cubic Be$_{4}$S$_{3}$O in P$\bar{4}$3m, #215 / DFT (LDA) / calculated VBM–CBM gap: 3.06 eV
orthorhombic CsLuGaF$_{7}$ in Amm2, #38 / SOGGA / mean atomic volume: 15.0 Å³ per atom
ZrTi3C4 in I4/mmm / DFT-HSE06 / calculated VBM–CBM gap: 0.00 eV
monoclinic LiAs$_{3}$O$_{8}$ in C2/m, #12 / DFT-r2SCAN / formation energy per atom: -1.36 eV atom⁻¹
orthorhombic Mg$_{3}$HgS$_{4}$ in Cmmm, #65, shear strain of +5.4% between the [100] and [010] directions / HISS (remark: without LO-TO splitting) / top zone-centre optical mode: 327 cm⁻¹
rhombohedral ScAlPAs in R3m, #160 / MACE-MPA-0+D3(BJ) (machine-learned potential) (remark: without LO-TO splitting) / top zone-centre optical mode: 391 cm⁻¹
Ba4ZnAu in P4/mmm / DFT-HSE06 / formation energy per atom: -0.21 eV atom⁻¹
w-BN, -4.5% uniaxial deformation along [11$\bar{2}$0] / DFT-PBEsol / mean atomic volume: 5.7 Å³ per atom [measured: unstrained BN (F-43m): volume 5.91 Å³/atom (diffraction)]
orthorhombic SrPb$_{4}$S$_{5}$ in Immm, #71 / DFT-r2SCAN / mean atomic volume: 26.9 Å³ per atom
Mg3GeTe4 in I-42m / DFT-r2SCAN / hole effective mass m$_{h}$* harmonically averaged over directions: 0.661 m0
orthorhombic Pd$_{6}$In$_{3}$Mg$_{2}$Ga in Cmmm, #65 / SevenNet-l3i5 (machine-learned potential) (remark: doubtful: it relaxed to a cell whose proportions differ from the given one's by over 8%; without LO-TO splitting) / top zone-centre optical mode: 253 cm⁻¹
monoclinic InAl$_{2}$AsPSb in C2, #5 / DFT-r2SCAN / formation energy per atom: -0.43 eV atom⁻¹
tetragonal Sc$_{3}$Zr in I4/mmm, #139 / DFT-PBEsol / density of states within about 0.4 eV of the Fermi energy: 1.457 states/eV per atom
tetragonal RbScF$_{2}$Br$_{2}$ in P4/mmm, #123 / r²SCAN+D3(BJ) / calculated VBM–CBM gap: 3.99 eV
tetragonal Be$_{4}$CdTe$_{5}$ in I$\bar{4}$m2, #119, -0.8% uniaxial deformation along [001] / PET-OMat-S (machine-learned potential) / mean atomic volume: 25.0 Å³ per atom
Cs3AuBr2 in I4/mmm / DFT-PBEsol / minimum optical phonon frequency ω$_{min}$ at the Γ point (imaginary modes negative): 16.48 cm⁻¹